compound  symmetry  system  functional  volume [Å³/atom]  experimental value
β-Si₃N₄  -  under biaxial strain of -1% in the (10-10) plane  PBE  10  unstrained Si3N4 (P63/m): volume 10.40 Å³/atom (295 K, diffraction)
CsCl-type CsI  Pm-3m  -3.6% biaxial strain in the (110) plane  PBE  49  unstrained CsI (Pm-3m): volume 47.62 Å³/atom (diffraction)
Ba₂ZrTiO₆  Fm-3m  -  PBE  14  -
arsenolite (As2O3)  Fd-3m  -  SevenNet-l3i5+D3(BJ) (machine-learned potential)  17  volume 16.98 Å³/atom (diffraction)